Simulation summary

## Co-Cu-Al compound CoCu6Al (R-3m)
DFT-PBEsol results
calculated band gap: 0.0 eV

## Ba-Au-Cu compound Ba3Au4Cu2 (C2/m), (001) slab, 8.7 Å film
DFT (LDA) results
remark: doubtful: it includes the strain energy of another functional's geometry
surface energy: 0.8 J/m²

## Ca-Rh-In compound Ca2RhIn3 (R-3m), neutral calcium-on-rhodium antisite (CaRh), 24-atom cell
r2SCAN+SOC results
density of states within about 0.4 eV of the Fermi level: 0.473 states/eV per atom

## Cs2Po5 (C2/m)
PET-MAD-S 1.6 (machine-learned potential) results
remark: without LO-TO splitting
highest zone-center phonon frequency: 98 cm⁻¹

## CdAt2 (R-3m), nanosheet, 2 layers
rVV10 results
electron affinity: 4.5 eV

## lead metastannate (100) surface (C2/m), 6.3 Å film
DFT-r2SCAN results
surface energy: 0.3 J/m²

## barium titanium ruthenium oxide Ba2TiRuO6 (Fm-3m), neutral ruthenium-on-titanium antisite (RuTi), 40-atom cell
DFT-PBEsol results
density of states within about 0.4 eV of the Fermi level: 0.602 states/eV per atom

## magnesium selenide MgSe2 (C2/m), (001) slab, 9.7 Å film
MS0 results
electron affinity: 3.9 eV

## Ba-Mg-Ag compound BaMgAg (Fmmm)
DFT-r2SCAN results
volume: 32 Å³ per atom

## TiPtSi (Pnma), Nb substituting for Ti, 1 in 8
r2SCAN+SOC results
calculated gap between filled and empty levels: 0.000 eV

## cobalt (0001) surface (P6/mmm), 4.0 Å film
DFT (LDA) results
work function: 5.3 eV
experiment: Co (hcp, P63/mmc): work function = 5.1 eV ((0001) face, 300 K, photoemission)

## chalcopyrite silver indium sulfide (I-42d), iridium substituting for silver (IrAg), 1 in 8
DFT-r2SCAN results
lattice constant a: 5.929 Å
lattice constant c: 11.06 Å
mean distance from the doped site to its 4 nearest neighbours: 2.316 Å
change in volume per atom: -1.242 %